Computed values

compound; symmetry; system; theory; remark; result; experiment
ordered Mg0.2Zn0.8O; R3m, no. 160; -; MACE-MPA-0+D3(BJ) (machine-learned potential); -; bulk modulus 136 GPa; -
Sr2PbSn3O6; -; sheet; BLYP; doubtful; ionization potential 1.48 eV; -
WMoGeSi3; Amm2, no. 38; -; PW91; doubtful: it includes the strain energy of another functional's geometry; energy of formation -0.25 eV per atom; -
CoNiSi4; P4/mmm, no. 123; (101)-oriented surface, 9.3 Å thick film; PBE; -; work function 5.01 eV; -
Co3Ni3P4; Pmm2, no. 25; -; r2SCAN; doubtful: it includes the strain energy of another functional's geometry; energy of formation -0.46 eV per atom; -
skippenite (Bi2Se2Te); -; neutral Li in an interstitial position, 35-atom simulation cell; vdW-DF-cx; -; "calculated widest gap near the Fermi level 0.767 eV; calculated gap between filled and empty levels 0.000 eV"; undoped Bi2Se2Te (alloy, R-3m): band gap = 0.25 eV (ARPES at 10-80 K)
ordered Cd0.5Hg0.5Te; P3m1, no. 156; -; optB86b-vdW; doubtful: it includes the strain energy of another functional's geometry; energy of formation -0.20 eV per atom; -
Y2Sc2AlPN4; Imm2; neutral Sc vacancy (6-fold site), 30-atom cell; PBEsol; -; calculated gap between filled and empty levels 0.000 eV; -
ScZnAlO4; R3m, no. 160; -; LDA; -; "shear modulus (Hill average) 73.20 GPa; Young's modulus (Hill average) 195.8 GPa; elastic constant C11 305.0 GPa; elastic constant C12 152.3 GPa; elastic constant C13 141.8 GPa"; -
ZrTiN; Pmn2_1, no. 31; (100)-oriented surface, 6.4 Å thick film; r2SCAN; -; work function 3.00 eV; -
InGaP2; P3m1; (11-20) surface, 6.0 Å film; HSE06@PBE; -; ionization potential 5.94 eV; -
alpha-CdSO4; -; -; MACE-MPA-0 (machine-learned potential); -; volume 12.8 Å³ per atom; volume = 12.12 Å³/atom (diffraction)
Sn4Si4C5Ge3; Pm; N substituting for C (next to 2 Si and 2 Sn), 1 in 10; r2SCAN+rVV10; -; density of states within about 0.4 eV of the Fermi level 0.116 states/eV per atom; -
In2Te5; Cmc2_1, no. 36; -; r2SCAN+D4; doubtful: it includes the strain energy of another functional's geometry; energy of formation -0.31 eV per atom; In2Te5 (phase not stated): formation enthalpy = -175.3 kJ/mol (298.15 K)
Ge2BiSbTeSe4; Cm, no. 8; -; r2SCANh; doubtful: it includes the strain energy of another functional's geometry; energy of mixing from Ge2BiSbTe5 and Ge2BiSbSe5 in the Cm structure 1.802 meV/atom; -
Nb6AlSiC4; P-6m2, no. 187; substitutional Zn impurity at the Al site, on 1 of 4 sublattice sites; r2SCAN; -; density of states within about 0.4 eV of the Fermi level 0.353 states/eV per atom; -
Sn2Ge2Se2STe; Pm; -; rev-vdW-DF2; -; volume 26.4 Å³ per atom; -
W2Co2CSe; Pmn2_1, no. 31; (100)-oriented surface, 7.6 Å thick film; PBEsol; -; density of states within about 0.2 eV of the Fermi level 0.846 states/eV per atom; -
gray As; R-3m, no. 166; -; LDA; -; "shear modulus (Hill average) 47.05 GPa; Young's modulus (Hill average) 113.5 GPa; elastic constant C11 165.7 GPa; elastic constant C12 39.24 GPa; elastic constant C13 34.80 GPa; elastic constant C33 73.38 GPa"; Young's modulus = 75.8 GPa, C11 = 123.6 GPa (α-As), C12 = 19.7 GPa (α-As), C13 = 62.3 GPa (α-As), C33 = 58.7 GPa (single crystal, ultrasonic pulse echo)
ordered Hf0.25Zr0.75O2; Amm2, no. 38; neutral Zr self-interstitial, 24-atom simulation cell; PBE; -; largest shift of a host atom 0.196 Å; -
IrCu6Al; P4/mmm, no. 123; substitutional Au impurity at the Ir site, on 1 of 4 sublattice sites; PBE; -; "lattice constant a 3.744 Å; lattice constant c 7.237 Å; mean distance from the doped site to its 12 nearest neighbours 2.661 Å; change in volume per atom 0.953 %"; -
SiO2; -; film, in (110) orientation,, film thickness ~9 Å; RPBE; -; electron affinity 4.17 eV; -
kotulskite (PdTe); P63/mmc; (11-20) surface, 6.3 Å film; LDA; -; density of states within about 0.2 eV of the Fermi level 0.455 states/eV per atom; -
rock-salt RbH; Fm-3m, no. 225; -; PBE+D3(BJ); doubtful: it includes the strain energy of another functional's geometry; energy of formation -0.24 eV per atom; formation enthalpy = -54.3 kJ/mol (B1, 298.15 K)
CrCdSTe; P3m1, no. 156; (11-20)-oriented surface, 7.6 Å thick film; PBE; -; largest spin moment on one atom 3.070 μB; -
Na3AsS4; P-42_1c, no. 114; (001)-oriented surface, 18.0 Å thick film; HSE06@PBE; -; calculated smallest direct gap 2.721 eV; -
Co; Fm-3m, no. 225; (111)-oriented surface, 12.2 Å thick film; PBE; -; work function 5.04 eV; Co (fcc, Fm-3m): work function = 5 eV
Sn3PtSe4S4; C2/m, no. 12; -; WC; doubtful: it includes the strain energy of another functional's geometry; energy of formation -0.43 eV per atom; -
ordered Sn0.5Ge0.5O2; Cmmm, no. 65; (010)-oriented surface, 6.6 Å thick film; PBEsol; -; "mean distance to the nearest neighbour 1.928 Å; distance between the film's outermost nuclei 6.054 Å; shortest distance between two atoms 1.845 Å"; -
ordered Ta0.5Nb0.5Al3; Cmmm, no. 65; neutral Ta-on-Al antisite defect (site 2 of 3), 32-atom cell, μi = μi(pure element); PBEsol; -; defect formation energy 1.70 eV; -
GaAlB2N4; P3m1, no. 156; -; PET-MAD-S 1.6 (machine-learned potential); without LO-TO splitting; top optical phonon 1223 cm⁻¹; -
InN; -; film, in (11-20) orientation,, film thickness ~7 Å; PBE; -; ionization potential 5.36 eV; -